Simulation summary

crystal, symmetry, functional, cell volume per atom [A^3/atom], measured
tetragonal Cr2FeNi9, "P4/mmm, no. 123", r²SCAN, 11.0, -
PdGaSb, P42/mmc, r²SCAN, 20.7, -
monoclinic SrPb2CrCl8, "P2/m, no. 10", r2SCAN+U+rVV10, 29.1, -
tetragonal MgGa4Al4, "I4/mmm, no. 139", r²SCAN, 17.1, -
MgNb4Se8, C2/m, r²SCAN, 22.3, -
monoclinic CaPtF5, "C2/c, no. 15", r²SCAN, 15.9, -
hexagonal ordered WTe0.5S1.5, "P-6m2, no. 187", r2SCAN+rVV10, 19.8, -
CdSnGe2Cl8, P-1, r2SCAN+rVV10, 27.1, -
tetragonal anhydrous magnesium sulfate, "I-4, no. 82", r²SCAN, 17.0, "MgSO4 (Pnma): volume 11.30 Å³/atom (4 K, diffraction)"
rhombohedral HgPuI2, "R3m, no. 160", r2SCAN+rVV10, 37.5, -
trigonal Hf10Si7, "P-31m, no. 162", r²SCAN, 18.1, -
Ti6Al7, R-3m, r²SCAN, 16.1, -
orthorhombic RbInOSe, "Pmc2_1, no. 26", r2SCAN+rVV10, 28.4, -
Ag3TiF7, R3m, r²SCAN, 13.2, -
rhombohedral RbLi2SbI6, "R-3, no. 148", r2SCAN+rVV10, 41.3, -
orthorhombic SrPd4B, "Pnma, no. 62", r²SCAN, 16.7, -
monoclinic Pt3RhTe8, "C2/m, no. 12", r2SCAN+rVV10, 24.8, -
Tl2PrPmSe4, P2/m, r2SCAN+rVV10, 30.4, -
monoclinic RbPHS3, "C2/m, no. 12", r²SCAN, 23.8, -
triclinic NiPS4, "P-1, no. 2", r2SCAN+rVV10, 24.1, -
trigonal stannous sulfide, "P3m1, no. 156", r2SCAN+rVV10, 27.7, SnS (Pnma): volume 24.31 Å³/atom (diffraction)
rhombohedral K2LiRh3F12, "R-3m, no. 166", r²SCAN, 14.8, -
Rh2PtAl, Cmmm, r²SCAN, 14.0, -
hexagonal MnRhGe, "P6_3/mmc, no. 194", r²SCAN, 14.4, MnRhGe (Ima2): volume 14.71 Å³/atom (diffraction)
rhombohedral InGa2Ge, "R-3m, no. 166", r²SCAN, 21.5, -
CsZnInAs2, C2/m, r2SCAN+rVV10, 30.1, -
cubic Cs2KCeCl6, "Fm-3m, no. 225", r2SCAN+U, 37.3, -
monoclinic Zr2OS3, "C2/m, no. 12", r²SCAN, 18.9, -
TiNiPtZn, I-4m2, r²SCAN, 13.5, -
orthorhombic Cr2ZrSbO8, "Cmmm, no. 65", r2SCAN+U, 11.0, -
orthorhombic La5GeBi2, "Pnma, no. 62", r2SCAN+rVV10, 32.8, -
orthorhombic La5Rh2Pd2, "Cmce, no. 64", r²SCAN, 26.0, -